DFT results

Q: What does DFT (PBE) give for tantalum pentoxide in Cmmm?
A: The calculated minimum vertical band gap is 2.781 eV.
As measured, Ta2O5 (Amm2) has a band gap of 4.0 eV (powder, diffuse reflectance).

Q: What does DFT (PBE) give for Pb₇SeTe₆ in C2/m?
A: The calculated minimum vertical band gap is 0.480 eV.

Q: What does LAK give for WMoS3Se in R3m (+3% biaxial strain in the (0001) plane, other dimensions held)?
A: The calculated minimum vertical band gap is 0.781 eV.

Q: What does HSE06@PBE give for Ga4AlAs5 in I-4?
A: The calculated minimum vertical band gap is 1.538 eV.
Experimentally, Al0.2Ga0.8As (alloy, F-43m) has a band gap of 1.76 eV (film, low temperature, -400 mV bias, photocurrent onset).

Task: estimate the DFT (PBEsol) result for GeSiO4 in Fmmm (at 6 GPa).
Answer: calculated minimum vertical band gap 4.061 eV

Task: estimate the PBE0@PBE result for InB₂AlN₄ in P3m1.
Answer: calculated minimum vertical band gap 2.784 eV

Task: estimate the HSE06@PBE result for Cs2SnCdI6 in P4/m (+0.75% biaxial strain in the (100) plane).
Answer: calculated minimum vertical band gap 2.083 eV

Q: What does rev-vdW-DF2 give for CaCl2 in R-3m?
A: The calculated minimum vertical band gap is 5.383 eV.
As measured, CaCl2 (Pnnm) has a band gap of 10.5 eV (single crystal, XPS and quantum yield).

Task: estimate the DFT (LDA) result for VTaK₂O₆ in Fm-3m (using the K₂TaNbO₆ cell parameters).
Answer: calculated minimum vertical band gap 0.564 eV

Task: estimate the HSE06@PBE result for In₄ZnMgO₈ in F-43m (pressurized to 9 GPa).
Answer: calculated minimum vertical band gap 3.299 eV

Q: What does DFT (PBEsol) give for Zr₂HfSiO₈ in C2/m?
A: The calculated minimum vertical band gap is 2.555 eV.

Task: estimate the HSE06@PBE result for MgSn3O4 in P4mm.
Answer: calculated minimum vertical band gap 2.477 eV

Q: What does DFT (PBE) give for Pb2ZrTiO6 in P4/mmm?
A: The calculated minimum vertical band gap is 2.286 eV.

Task: estimate the PBE0@PBE result for WMoS2Se2 in Cm (-0.5% biaxial strain in the (100) plane).
Answer: calculated minimum vertical band gap 2.341 eV
Measurements on WMoS2Se2 (alloy, P63/mmc) find an optical gap of 1.74 eV (nanostructure, UV-Vis absorbance).

Q: What does HSE06@PBE give for SnGa2O4 in Ama2 (+2.25% shear strain between [001] and [100])?
A: The calculated minimum vertical band gap is 4.100 eV.

Task: estimate the DFT (PBE) result for Sn₂Cd₂S₃Se in Cm.
Answer: calculated minimum vertical band gap 0.611 eV

Q: What does DFT (PBEsol) give for PtCs₂Br₃F₃ in Fmm2 (using the Cs₂PtCl₃F₃ cell parameters)?
A: The calculated minimum vertical band gap is 1.376 eV.

Q: What does hybrid DFT (HSE06) give for natisite-type TiLi₂GeO₅ (pressurized to 15 GPa)?
A: The calculated minimum vertical band gap is 5.936 eV.

Task: estimate the r2SCAN+rVV10 result for MgGe2ZrO5 in P3m1.
Answer: calculated minimum vertical band gap 1.511 eV

Q: What does DFT (r2SCAN) give for MgZn5O6 in P3m1?
A: The calculated minimum vertical band gap is 1.415 eV.

Task: estimate the DFT (PBEsol) result for AgKBr₂ in P-3m1 ((0001) biaxial strain, ε = +1.5%).
Answer: calculated minimum vertical band gap 2.210 eV

Task: estimate the GW (G0W0 from PBE) result for rock-salt silver bromide.
Answer: calculated minimum vertical band gap 3.727 eV
As measured, AgBr (phase not stated) has a smallest direct gap of 4.44 eV (4.2 K, exciton peak plus binding energy, optical absorption).

Task: estimate the PBE+D3(BJ) result for SnZr₂Hf₂S₁₀ in P-3m1 ((0001) biaxial strain, ε = -0.75%).
Answer: calculated minimum vertical band gap 1.507 eV

Task: estimate the HSE03 result for Cs₂Rb₂PBr in R-3m (using the Rb₂Cs₂PCl cell parameters) (remark: doubtful: the step to a band edge, which was taken from another method's bands, may not hold here).
Answer: calculated minimum vertical band gap 0.641 eV

Task: estimate the HSE06@PBE result for NbTaNa₂O₆ in R3 ((0001) biaxial strain, ε = -1%).
Answer: calculated minimum vertical band gap 4.594 eV

Q: What does HSE06@PBE give for ordered Ge₁.₅Si₁.₅N₄ in Cc ((001) biaxial strain, ε = +1%)?
A: The calculated minimum vertical band gap is 4.621 eV.

Q: What does HSE06@PBE give for PbSnS2 in P21/c?
A: The calculated minimum vertical band gap is 1.398 eV.

Q: What does GW (G0W0 from PBE) give for AlGa₂PAs₂ in I-4m2?
A: The calculated minimum vertical band gap is 2.096 eV.

Task: estimate the DFT (PBE) result for TiZrHfSiO₈ in I-4m2.
Answer: calculated minimum vertical band gap 3.656 eV

Task: estimate the HSE06@PBE result for HfAl₂CaO₆ in Imm2.
Answer: calculated minimum vertical band gap 6.104 eV

Task: estimate the DFT (PBEsol) result for ordered Sc₀.₈In₀.₂N in R-3m.
Answer: calculated minimum vertical band gap 1.327 eV

Q: What does HSE06@PBE give for AgSbSe2 in P3m1?
A: The calculated minimum vertical band gap is 0.891 eV.